{"formula": "rocksalt GdP", "measured": "density = 6.668 g/cm³ (X-ray), a = 5.729 Å", "xc": "PBEsol", "crystal density [g/cm³]": 6.915, "average nearest-neighbor distance ⟨dNN⟩ [Å]": 2.827, "a-axis length [Å]": 5.655, "average of the 6 shortest interatomic distances from the P site [Å]": 2.827}
{"formula": "tetragonal RuNiAl2", "sg": "No. 123", "case": "-1.6% isotropic strain within the (001) plane", "xc": "PBE", "remark": "without LO-TO splitting", "ω_max(Γ) [cm-1]": 365}
{"formula": "KYAu2Al2", "sg": "Cm", "xc": "PET-OMat-S (machine-learned potential)", "B0 [GPa]": 59}
{"formula": "TlAu2CrF6", "sg": "Fm-3m", "xc": "PBE+U", "net spin moment [Bohr magnetons per atom]": 0.00}
{"formula": "hexagonal SrSiN2", "sg": "No. 187", "xc": "rev-vdW-DF2", "DOS within ~0.2 eV of EF [states/eV per atom]": 0.522, "average electron speed at the Fermi level [10⁵ m/s]": 4.723}
{"formula": "monoclinic Cd4SSe2Te", "sg": "No. 6", "xc": "PBE", "remark": "without LO-TO splitting", "ω_max(Γ) [cm-1]": 241}
{"formula": "orthorhombic ordered Mg0.25Zn0.75O", "sg": "No. 25", "case": "+1.6% [100] uniaxial strain", "xc": "LDA (VWN)", "average electron effective mass [mₑ]": 0.19}
{"formula": "orthorhombic NiCu2Al", "sg": "No. 65", "case": "(010) in-plane biaxial strain of +3%, no out-of-plane cell relaxation", "xc": "EAM (force field)", "remark": "doubtful: it relaxed to a cell whose proportions differ from the given one's by over 8%", "E_strain [meV atom⁻¹]": 11.67, "average of the two in-plane principal stresses (tension taken as positive) [GPa]": 4.781}
{"formula": "tetragonal Cd6ZnS7", "sg": "No. 119", "case": "-1% isotropic strain within the (110) plane", "xc": "LDA", "average electron effective mass [mₑ]": 0.12}
{"formula": "C15 ZrMn2", "sg": "Fd-3m", "measured": "ZrMn2 (P63/mmc): formation enthalpy = -74.1 kJ/mol (powder, high-temperature direct synthesis calorimetry)", "xc": "PBEsol", "E_form [eV/atom]": -0.24}
{"formula": "rhombohedral ordered Zr0.5Ti0.5N", "sg": "No. 166", "xc": "PBEsol", "DOS within ~0.2 eV of EF [states/eV per atom]": 0.386, "average electron speed at the Fermi level [10⁵ m/s]": 6.854}
{"formula": "trigonal LaScF6", "sg": "No. 164", "xc": "SevenNet-l3i5+D3(BJ) (machine-learned potential)", "B0 [GPa]": 89}
{"formula": "monoclinic TiMo3N4", "sg": "No. 10", "case": "-2.4% isotropic strain within the (100) plane", "xc": "r²SCAN+rVV10", "calculated band-gap energy [eV]": 0.00}
{"formula": "cubic ordered Si0.625Ge0.375", "sg": "No. 215", "case": "under 1 GPa", "xc": "PBE+D2", "mean atomic volume [Å³ per atom]": 20.4}
{"formula": "Co15Al4", "sg": "P4/mmm", "xc": "MEAM (force field)", "remark": "without LO-TO splitting", "ω_max(Γ) [cm-1]": 408}
{"formula": "wurtzite AlN", "sg": "No. 186", "case": "-1% isotropic strain within the (0001) plane", "measured": "unstrained AlN (wurtzite, P63mc): band gap = 6.2 eV (298 K)", "xc": "HSE06", "calculated minimum direct energy gap [eV]": 5.591}